Calculated properties

compound  symmetry  system  method  remark  result  experiment
AlIn3Sc4N8  Cm, #8  -  PBEsol  -  computed band gap Eg 0.96 eV  -
Sn2SrPbO6  P4/mmm, #123  -  r2SCAN  -  electron effective mass 0.26 mₑ  -
MgZnCl4  C2/m  sheet, 1 layer  PBEsol+D3  -  electron affinity (EA) 3.35 eV  -
4H-stannic sulfide  -  2D sheet, 3 layers  SCAN  -  valence band maximum below the vacuum level 6.98 eV  SnS2 (P-3m1): ionisation energy 6.44 eV (single crystal, 300 K, slight surface contamination, possible band bending, XPS)
L12-ordered PtFe3(1 1 1) slab  -  6.4 Å film  WC  doubtful: it includes the strain energy of another functional's geometry  γ_surf 2.23 J m-2  -
Sc3AlN4  Cmmm  neutral Al vacancy, 32-atom cell, from the pure elements  LDA  -  formation enthalpy 7.98 eV  -
Al4As3P  P-43m  -  PET-OMat-S (machine-learned potential)  -  enthalpy of formation -0.51 eV atom⁻¹  -
Fe4Mn3(0001) slab  R-3m, #166  5.6 Å film  PET-OMat-S (machine-learned potential)  -  γ_surf 2.42 J m-2  -
magnesium monoxide (MgO)  -  -  PBE0@PBE  -  computed lowest direct bandgap 7.240 eV  band gap 7.8 eV
Sn2S3Se  Pm, #6  -  HSE06  -  computed band gap Eg 1.41 eV  -
NiFe  C2/m  (001) surface, 12.8 Å film  vdW-DF-C09  -  WF 3.94 eV  -
BeGePAs  R3m, #160  -  LDA  -  density of electronic states g(E) within roughly 0.2 eV on either side of the Fermi level 0.093 states/eV per atom  -
SrBi3  Pm-3m  (111) surface, 11.5 Å film  PBEsol  -  average nearest-neighbor distance ⟨dNN⟩ 3.384 Å; distance between the top and bottom atomic planes of the slab 8.596 Å; shortest interatomic distance d_min 3.311 Å  -
NbTiO4(1 0 0) slab  Cmmm, #65  13.2 Å film  PBEsol  -  density of electronic states g(E) within roughly 0.2 eV on either side of the Fermi level 0.476 states/eV per atom  -
Ni5Pt4Fe3  P2/m, #10  neutral iron-on-nickel antisite defect (Fe(Ni)) (next to 4 Fe, 6 Ni and 2 Pt), 24-atom cell  PBEsol  -  mean outward displacement of first-shell atoms from the defect site 0.003 Å; maximum host-atom displacement 0.010 Å  -
yttrium orthotantalate (YTaO4)  P21, #4  -  LAK  doubtful: it includes the strain energy of another functional's geometry  enthalpy of formation -3.55 eV atom⁻¹  YTaO4 (M' monoclinic, P2/c): formation enthalpy -3.571 eV/atom (powder, 298 K, oxide melt solution calorimetry with literature oxide enthalpies)
WSiC2  R3m  (11-20) surface, 9.3 Å film  PBE  -  WF 4.61 eV  -
nickelous bromide (NiBr2)  R-3m, #166  -  LDA (VWN)  -  total magnetic moment per atom 0.67 μB/atom  -
B2NP(11-20) slab  R3m, #160  7.3 Å film  vdW-DF2  -  valence band maximum below the vacuum level 5.38 eV  -
cassiterite (tin(IV) oxide)  -  (1 1 0) face, 6.8 Å film  TPSS  -  computed lowest direct bandgap 1.411 eV  bulk SnO2 (P42/mnm): band gap 3.6 eV (300 K, optical)
SrHfO3  Pnma  (001) surface, 8.6 Å film  PBEsol  -  average nearest-neighbor distance ⟨dNN⟩ 2.094 Å; distance between the top and bottom atomic planes of the slab 7.547 Å; shortest interatomic distance d_min 1.914 Å  -
BiSb5Se6Te3  -  2D sheet  MACE-MPA-0 (machine-learned potential)  -  enthalpy of formation -0.23 eV atom⁻¹  -
Al6Sb2PAs3  P31m, #157  -  PBEsol  doubtful  total (electronic + ionic) dielectric constant 12.3  -
Sn3Si2GeO12  P2  -  PBEsol+D3(BJ)  doubtful: it includes the strain energy of another functional's geometry  enthalpy of formation -1.97 eV atom⁻¹  -